Calculated properties

CuIn3K2Se6 [C2/c, #15] by vdW-DF-cx → a-axis length 11.473 Å, length of lattice vector b 11.479 Å, lattice parameter c 21.408 Å, β 97.88 deg
1T-platinum(IV) sulfide [P-3m1, #164] by LAK → a-axis length 3.581 Å, lattice parameter c 5.613 Å; vs lab value: a = 3.55 Å (CdI2 type)
RuGa2 [Fddd] by rev-vdW-DF2 → a-axis length 4.761 Å, length of lattice vector b 8.235 Å, lattice parameter c 8.722 Å; vs lab value: a = 8.19, c = 8.712 Å (orthorhombic TiSi2 type, ceramic, powder XRD, on the paper's own axes)
table salt by GGA-PBE → a-axis length 5.696 Å; vs lab value: a = 5.64 Å (cubic)
beta-sodium ferrite by GGA-PBEsol → a-axis length 5.649 Å, length of lattice vector b 6.993 Å, lattice parameter c 5.394 Å; vs lab value: a = 5.672, b = 7.136, c = 5.377 Å (diffraction, on the paper's own axes)
BaHgS2 [Pmc21, #26] by SCAN → a-axis length 4.238 Å, length of lattice vector b 14.464 Å, lattice parameter c 7.381 Å; vs lab value: a = 4.217, b = 14.409, c = 7.335 Å (296 K, diffraction, on the paper's own axes)
Cs2MgSe8Sn3 [P212121, #19] by r²SCAN → a-axis length 8.019 Å, length of lattice vector b 13.161 Å, lattice parameter c 18.675 Å; vs lab value: a = 7.905, b = 12.766, c = 18.474 Å (293 K, diffraction, on the paper's own axes)
hP12-tungsten diboride by r2SCAN+D3 → a-axis length 2.998 Å, lattice parameter c 13.932 Å; vs lab value: a = 2.985, c = 13.878 Å (W2B5 type, arc-melted, X-ray powder diffraction)
defect chalcopyrite cadmium indium telluride by B3LYP → a-axis length 6.530 Å, lattice parameter c 12.842 Å; vs lab value: a = 6.205, c = 12.41 Å (defect chalcopyrite, 298 K)
ClO8Pb2Se2V [P21, #4] by revPBE+D3 (remark: D3 may have made this false) → a-axis length 8.397 Å, length of lattice vector b 5.347 Å, lattice parameter c 10.723 Å, β 111.17 deg; vs lab value: a = 8.333, b = 5.317, c = 10.71 Å (single crystal, 293 K, single-crystal X-ray diffraction, on the paper's own axes)
B6Na3O13V [P212121, #19] by PBE0 (remark: it relaxed far from the starting structure) → a-axis length 7.701 Å, length of lattice vector b 10.231 Å, lattice parameter c 12.702 Å; vs lab value: a = 7.736, b = 10.188, c = 12.57 Å (273 K, diffraction, on the paper's own axes)
CdCsSe3Tb [Cmcm, #63] by BEEF-vdW → a-axis length 4.341 Å, length of lattice vector b 16.438 Å, lattice parameter c 11.293 Å; vs lab value: a = 4.261, b = 15.832, c = 11.11 Å (153 K, diffraction, on the paper's own axes)
orthorhombic Ag8S6Si by r2SCAN0 → a-axis length 15.108 Å, length of lattice vector b 7.483 Å, lattice parameter c 10.592 Å; vs lab value: a = 15.058, b = 7.436, c = 10.541 Å (298 K, powder XRD, on the paper's own axes)
pyrite-type osmium ditelluride by HSE06+D3 → a-axis length 6.317 Å; vs lab value: a = 6.37 Å (C2 (pyrite type))
Ba2NiWO6 [Fm-3m] by HSEsol → a-axis length 7.984 Å; vs lab value: a = 8.064 Å (diffraction)
hexagonal niobium diboride by HSE → a-axis length 3.085 Å, lattice parameter c 3.317 Å; vs lab value: a = 3.089, c = 3.303 Å (AlB2 type (C32), ideal composition, X-ray diffraction)
Cs2Ge3Se8Zn [P212121, #19] by rev-vdW-DF2 → a-axis length 7.600 Å, length of lattice vector b 12.424 Å, lattice parameter c 17.825 Å; vs lab value: a = 7.576, b = 12.619, c = 17.654 Å (293 K, diffraction, on the paper's own axes)
alpha-uranium disilicide by vdW-DF2 → a-axis length 4.055 Å, lattice parameter c 14.547 Å; vs lab value: a = 3.922, c = 14.154 Å (diffraction)
yttrium hexaboride [Pm-3m, #221] by PBE0 → a-axis length 4.080 Å; vs lab value: a = 4.103 Å (CaB6 type)
Fe2MnSi [Fm-3m] by r2SCAN+D3 → a-axis length 5.545 Å; vs lab value: a = 5.663 Å (L2_1 full Heusler, 300 K, powder XRD)
monoclinic zinc diarsenide by GGA-PBE → a-axis length 9.385 Å, length of lattice vector b 7.786 Å, lattice parameter c 8.132 Å, β 102.53 deg; vs lab value: a = 9.287, b = 7.691, c = 8.01 Å (X-ray diffraction, on the paper's own axes)
dioptase (CuSiO3·H2O) by r2SCAN0 → a-axis length 14.524 Å, lattice parameter c 7.715 Å; vs lab value: a = 14.61, c = 7.8 Å (dioptase (phenacite type))
nickel by revPBE → a-axis length 3.543 Å; vs lab value: a = 3.524 Å (cubic)
chalcopyrite ZnSnP2 [I-42d] by vdW-DF-cx → a-axis length 5.637 Å, lattice parameter c 11.314 Å; vs lab value: a = 5.65, c = 11.3 Å (chalcopyrite, 298 K)
ClNbO8Pb2Se2 [P21, #4] by r²SCAN → a-axis length 8.656 Å, length of lattice vector b 5.429 Å, lattice parameter c 10.803 Å, β 112.31 deg
lanthanum nickel carbide [Amm2, #38] by r2SCANh → a-axis length 3.999 Å, length of lattice vector b 4.524 Å, lattice parameter c 6.126 Å; vs lab value: a = 3.956, b = 4.563, c = 6.204 Å (on the paper's own axes)
half-Heusler hafnium nickel tin [F-43m, #216] by GGA-PBE → a-axis length 6.123 Å; vs lab value: a = 6.08 Å (half-Heusler, MgAgAs type)
Tl2Te [C2/c] by r2SCAN+rVV10 → a-axis length 15.772 Å, length of lattice vector b 9.006 Å, lattice parameter c 31.335 Å, β 100.61 deg
orthorhombic calcium tin oxide by optB88-vdW → a-axis length 5.730 Å, length of lattice vector b 7.945 Å, lattice parameter c 5.542 Å; vs lab value: a = 3.93 Å (perovskite, cubic perovskite cell, on the paper's own axes)
rock-salt BaO [Fm-3m] by rVV10 → a-axis length 5.577 Å; vs lab value: a = 5.53 Å (rock salt)
CaC2-type LuC2 [I4/mmm] by OFR2 → a-axis length 3.531 Å, lattice parameter c 6.006 Å; vs lab value: a = 3.563, c = 5.964 Å (CaC2 type, 297 K, neutron diffraction)
Tl2Ba2CaCu2O8 [I4/mmm] by optB88-vdW → a-axis length 3.866 Å, lattice parameter c 30.013 Å; vs lab value: a = 3.85 Å